| crystal | symmetry | theory | remark | E_f [eV per atom] | experiment |
|---|---|---|---|---|---|
| tetragonal thallium gallium selenide (TlGaSe2) | I4/mcm | DFT (LDA) | - | -0.5 | - |
| trigonal AgCl6Cs2Sc | P-3m1 | PET-OMat-S (machine-learned potential) | - | -2.0 | - |
| tetragonal As2SrZn2 | P4/nmm | PET-OMat-S (machine-learned potential) | - | -0.5 | - |
| tetragonal BaNbO6SnZr | P4mm | SevenNet-0 (machine-learned potential) | - | -2.6 | - |
| monoclinic ordered Sb0.5P0.5As2Ga2 | Cm | SevenNet-l3i5+D3(BJ) (machine-learned potential) | - | -0.2 | - |
| V2CP MAX phase | P63/mmc | PET-OMAD-S (machine-learned potential) | - | -0.8 | - |
| CsPbI3 | Amm2 | DFT (PBEsol) | - | -1.2 | CsPbI3 (Pnma): formation enthalpy = -538.9 kJ/mol (solution calorimetry in DMSO) |
| monoclinic Pd2PtSi4Ti | Pm | DFT (PBEsol) | - | -0.6 | - |
| NiFe | P-6m2 | DFT (PBE) | - | 0.0 | - |
| monoclinic Al3Ga2N6Y | Cm | DFT (r2SCAN) | - | -1.2 | - |
| orthorhombic NbS3Tl | Pnma | LAK | doubtful: it includes the strain energy of another functional's geometry | -1.0 | - |
| patronite vanadium tetrasulphide | - | DFT (r2SCAN) | doubtful: it includes the strain energy of another functional's geometry | -0.7 | - |